Computed values

compound, symmetry, system, method, result, experiment
Pb₂SnS₃, "Immm, orthorhombic", -, SCAN, calculated smallest valence-to-conduction band gap at the same k-point 0.158 eV, -
ZnGeO3, Amm2, -, HSE06 hybrid DFT, calculated smallest valence-to-conduction band gap at the same k-point 3.354 eV, -
KScHf2O6, Imm2, -, r2SCAN-L, calculated smallest valence-to-conduction band gap at the same k-point 4.232 eV, -
scheelite-type lutetium orthovanadate, "I4₁/a, tetragonal", -, DD-RSH-CAM+SOC, calculated smallest valence-to-conduction band gap at the same k-point 5.534 eV, "LuVO4 (I41/amd): optical gap 3.76 eV (at an unstated temperature, by optical absorption, on a single crystal)"
SrC₂ (strontium carbide), "C2/m, monoclinic", lattice parameters set to CaC₂ values, HSEsol, calculated smallest valence-to-conduction band gap at the same k-point 3.400 eV, -
Cu2SiS3, Cmc21, +0.75% biaxial strain in the (010) plane, HISS, calculated smallest valence-to-conduction band gap at the same k-point 3.095 eV, unstrained Cu2SiS3 (Cc): band gap 2.56 eV (powder)
MgSnO3, P21/m, -, r2SCAN+D3(BJ), calculated smallest valence-to-conduction band gap at the same k-point 2.308 eV, -
MgMoN2, P63/mmc, -, TPSS, calculated smallest valence-to-conduction band gap at the same k-point 1.665 eV, -
CuInCl₄, "I4̄, tetragonal", -, DSH, calculated smallest valence-to-conduction band gap at the same k-point 5.160 eV, -
CaHfO₃ (calcium hafnate), "R3c, rhombohedral", -, DFT (PBEsol), calculated smallest valence-to-conduction band gap at the same k-point 4.737 eV, -
ZrGeO₄ (zirconium germanate), "Cmmm, orthorhombic", under biaxial strain of +1.6% in the (010) plane, HSE06 hybrid DFT, calculated smallest valence-to-conduction band gap at the same k-point 2.907 eV; strain energy per atom 11.45 meV atom⁻¹; mean in-plane stress (negative in compression) 10.28 GPa, -
Mg2CdZnO4, P-4m2, -1% uniaxial strain along [001], r2SCAN meta-GGA, calculated smallest valence-to-conduction band gap at the same k-point 1.856 eV, -
AlVO₄ (aluminum vanadate), "Fd3̄m, cubic", -, r2SCAN+D3(BJ)-ATM, calculated smallest valence-to-conduction band gap at the same k-point 3.350 eV, -
CuBiS₂, "R3̄m, rhombohedral", -, r2SCAN meta-GGA, calculated smallest valence-to-conduction band gap at the same k-point 1.605 eV, CuBiS2 (Pnma): band gap 1.65 eV (approximate value)
Al₂O₃ (alumina), "Pnma, orthorhombic", -, B3LYP+SOC, calculated smallest valence-to-conduction band gap at the same k-point 5.972 eV, Al2O3 (R-3c): band gap 8.8 eV
MgLu₂HfO₆, "R3̄, rhombohedral", lattice parameters set to MgLa₂HfO₆ values, HSE06 hybrid DFT, calculated smallest valence-to-conduction band gap at the same k-point 5.304 eV, -